Computed values

DFT (PBE) run on MgZnW2O8 in P2, no. 3, +3% biaxial strain in the (001) plane, other dimensions held finished: static dielectric constant = 20.9
r2SCAN meta-GGA run on GaP in R-3m, -1% biaxial strain in the (11-20) plane finished: static dielectric constant = 12.0 [lab value: unstrained GaP (zinc blende, F-43m): static permittivity 11.15 (far-infrared measurements)]
PBE+D3(BJ) run on wurtzite AlN finished: static dielectric constant = 8.5 [lab value: static permittivity 8.5 (hexagonal)]
DFT (PBE) run on KO3Br in R3m, no. 160 finished: static dielectric constant = 6.7 [lab value: static permittivity 7.3 (298 K, at 2 MHz)]
DFT (PBEsol) run on YAgTe2 in P-421m, no. 113, +2% uniaxial strain along [110], other dimensions held (remark: doubtful) finished: static dielectric constant = 19.6
PBE+D3(BJ) run on 2H-PbI2, -2.4% biaxial strain in the (0001) plane finished: static dielectric constant = 15.2 [lab value: unstrained PbI2 (P-3m1): static permittivity 21 (298 K)]
DFT (PBEsol) run on Ga3PAs2 in I-4m2, no. 119, on the lattice of Al3PAs2 (remark: doubtful) finished: static dielectric constant = 15.8
DFT (PBE) run on Hf2N2O in Cmc21, no. 36, on the lattice of Ti2N2O finished: static dielectric constant = 7.8
DFT (PBEsol) run on ordered Ga0.5Al0.5N in Pmc21, no. 26 finished: static dielectric constant = 9.5
DFT (PBE) run on InGaAlP3 in Imm2, no. 44, +1% biaxial strain in the (001) plane finished: static dielectric constant = 12.8
PBE+D3(BJ) run on zinc-blende GaN in F-43m, no. 216 finished: static dielectric constant = 10.8 [lab value: static permittivity 9.4 (zincblende, 300 K)]
PBE+D3(BJ) run on SnMgS2 in I4mm, no. 107 finished: static dielectric constant = 74.4
DFT (PBE) run on NaNO2 in Imm2, no. 44, +1% uniaxial strain along [010] finished: static dielectric constant = 5.4 [lab value: unstrained NaNO2 (Imm2): static permittivity 8]
DFT (PBEsol) run on rhombohedral BaTiO3 finished: static dielectric constant = 49.5 [lab value: static permittivity 500 (trigonal perovskite, 173 to 203 K, approximate, below 100 MHz)]
DFT (PBEsol) run on HfGe2TiO8 in C2/m, no. 12 finished: static dielectric constant = 31.9
AM05 run on K2MgH4 in I4/mmm, no. 139 finished: static dielectric constant = 8.0
DFT (PBEsol) run on HfO2 in P42/nmc, -3% biaxial strain in the (001) plane, other dimensions held (remark: doubtful) finished: static dielectric constant = 28.9 [lab value: HfO2 (phase not stated): static permittivity 25 (gate dielectric)]
r2SCAN+D4 run on fluorite CdF2 in Fm-3m, -3.6% biaxial strain in the (001) plane finished: static dielectric constant = 6.9 [lab value: unstrained CdF2 (fluorite, Fm-3m): static permittivity 8.33 (298 K)]
DFT (PBEsol) run on ordered ZnS0.5Se0.5 in P3m1, no. 156, at 1.5 GPa finished: static dielectric constant = 9.2
DFT (PBEsol) run on cubic perovskite RbZnF3 in Pm-3m, no. 221, -1% biaxial strain in the (110) plane finished: static dielectric constant = 8.0
DFT (PBEsol) run on LiZnAlF6 in P312, no. 149 finished: static dielectric constant = 6.8
DFT (PBEsol) run on La2PbHfO6 in R-3, no. 148 finished: static dielectric constant = 38.0
DFT (PBE) run on Ba2SnTiO6 in Fm-3m, no. 225 finished: static dielectric constant = 37.0
DFT (PBEsol) run on AlAsO4 in I-4, no. 82 finished: static dielectric constant = 4.3